First-principles data

formula & space group & method & remark & result & experiment \\
\hline
cervantite (antimony(III,V) oxide) & - & rev-vdW-DF2 & - & lattice constant a 5.506 Å; lattice constant b 4.869 Å; lattice constant c 11.877 Å & a = 5.444, b = 4.809, c = 11.769 Å (cervantite (orthorhombic), 300 K, powder XRD full-profile refinement, on the paper's own axes) \\
monoclinic Li$_3$NiCoMnO$_6$ & C2, monoclinic & B3LYP & - & lattice constant a 4.996 Å; lattice constant b 8.632 Å; lattice constant c 5.050 Å; cell angle β 109.41 degrees & - \\
delafossite LaCuO$_2$ & - & PBE0 & - & lattice constant a 3.835 Å; lattice constant c 17.029 Å & a = 3.83, c = 17.1 Å (diffraction) \\
MnPt & P4/mmm & r2SCAN0 & - & lattice constant a 2.888 Å; lattice constant c 3.617 Å & a = 2.827, c = 3.669 Å (diffraction) \\
Tl2Hg3S4 & C2/c & BLYP & it relaxed far from the starting structure & lattice constant a 13.164 Å; lattice constant b 6.839 Å; lattice constant c 16.461 Å; cell angle β 111.74 degrees & - \\
NdVO4 & I41/amd & r2SCAN0 & - & lattice constant a 7.320 Å; lattice constant c 6.408 Å & a = 7.331, c = 6.436 Å (powder) \\
orthorhombic zinc silicon nitride & - & MS2 & - & lattice constant a 5.223 Å; lattice constant b 6.241 Å; lattice constant c 5.019 Å & a = 5.246, b = 6.28, c = 5.022 Å (powder XRD, on the paper's own axes) \\
aragonite-type strontium carbonate & - & vdW-DF3-opt2 & - & lattice constant a 5.947 Å; lattice constant b 5.116 Å; lattice constant c 8.408 Å & a = 5.997, b = 5.09, c = 8.358 Å (diffraction, on the paper's own axes) \\
palladium & - & r2SCAN+D3 & - & lattice constant a 3.889 Å & a = 3.891 Å \\
BiCu3S3 & P212121 & r2SCAN+rVV10 & - & lattice constant a 6.608 Å; lattice constant b 7.493 Å; lattice constant c 10.510 Å & a = 6.706 Å (300 K, powder XRD, on the paper's own axes) \\
cubic rubidium tetrahydroborate & F$\bar{4}$3m, cubic & rVV10 & - & lattice constant a 6.860 Å & - \\
orthorhombic silver pyrovanadate & Pbca, orthorhombic & HSE06+D3 & - & lattice constant a 10.728 Å; lattice constant b 13.985 Å; lattice constant c 18.599 Å & - \\